| Formula | Symmetry | System | Functional | Result | experiment |
|---|---|---|---|---|---|
| BiScO4 | P2/c, monoclinic | - | DD-r2SCANH with spin-orbit coupling | DD-r2SCANH minimum direct gap minus fundamental gap 0.03 eV | - |
| ZrTi2N4 | Fd-3m, cubic | - | r2SCANh | net spin moment 0.00 μB/atom | - |
| HgGa2SiP4 | I-42m, tetragonal | - | HSE | net spin moment 0.00 μB/atom | - |
| ScTeI | Pmmn, orthorhombic | carriers: electrons | full matrix elements in PBEsol, on HSE06's bands | μe from full e–ph matrix elements 24 cm²/(V s) | - |
| Ta2Pb2CS2 | R-3m, rhombohedral | - | r²SCAN | spin polarization P of the electric current (P < 0 for minority spin) 0.00 %; smallest principal value of the plasma frequency tensor 2.62 eV; ωp (maximum over directions) 5.83 eV; bulk resistivity times mean free path, ρ0λ 16.2 10⁻¹⁶ Ω m²; resistivity times electron mean free path along the axis where the product is smallest 13.4 10⁻¹⁶ Ω m²; resistivity–mean free path product along the least favorable axis 28.0 10⁻¹⁶ Ω m² | - |
| Sc3TcC4 | Immm, orthorhombic | - | r²SCAN | net spin moment 0.00 μB/atom | - |
| MgZnS2 | P3m1 | - | r²SCAN | bulk elastic modulus 68 GPa | - |
| CaIn4Pb5 | Cmmm | - | r²SCAN | net spin moment 0.00 μB/atom | - |
| In11S16 | R-3m, rhombohedral | - | GGA-PBEsol | average volume per atom 23.3 Å³ per atom | - |
| Ac2Ti2O7 | Imma | - | r²SCAN | calculated VBM–CBM gap 3.03 eV | - |
| chromium diantimonide | C2/c, monoclinic | - | r²SCAN | bulk elastic modulus 49 GPa | CrSb2 (I4/mcm): bulk modulus = 77 GPa (synchrotron powder XRD in a diamond anvil cell) |
| UCoC2 | P4/nmm, tetragonal | - | r2SCAN, quasi-harmonic to first order | r²SCAN orientation-averaged coefficient of linear thermal expansion at 300 K 9.8 ×10⁻⁶ K⁻¹; mean αL (r²SCAN, 300–1000 K) 11.4 ×10⁻⁶ K⁻¹; average Grüneisen parameter at 300 K (r2SCAN) 2.03; (∂P/∂T)_V at 300 K (r2SCAN) 6.02 MPa/K | - |